[HSE06] In3Zr5, (110)-oriented film, ~8 Å thick ({101} of the parent tetragonal lattice), outermost In replaced by Al: computed band gap Eg = 0.0 eV
[GAM] Zn2Au2Sr in P4/nmm, (100) facet, 4.5 Å thick: computed band gap Eg = 0.0 eV
[HSE12s] Ba2GeO2Te2 in P21/m, (010) facet, 12.8 Å thick: computed band gap Eg = 2.1 eV
[MS-PBEl] BaSrTiRuO6 in F-43m: computed band gap Eg = 0.0 eV
[GLLB-SC] BiSb3Te6 in Pm: computed band gap Eg = 0.7 eV; vs experimental value: BiSb3Te6 (alloy, R-3m): band gap = 0.17 eV (FTIR absorption edge)
[HSEsol] Ga2Rh3Mn in P-3m1, (11-20) facet, 4.2 Å thick: computed band gap Eg = 0.0 eV
[r2SCAN-L] TaW4 in I4/m: computed band gap Eg = 0.0 eV
[r2SCAN+D4] MgSr8Ba2 in C2/m, (100) facet, 8.3 Å thick: computed band gap Eg = 0.0 eV
[PBEsol] BaAg2InSe4 in I-42m, (100) surface, 3.6 Å film: computed band gap Eg = 0.0 eV
[r2SCAN+rVV10] Ni12Co5Fe in Cmmm, (100) facet, 10.4 Å thick: computed band gap Eg = 0.0 eV
[r2SCAN+SOC] YWN3 in Ama2, (100) surface, 3.7 Å film: computed band gap Eg = 1.7 eV
[r2SCAN+SOC] Ag6La2Ca in P6/mmm: computed band gap Eg = 0.0 eV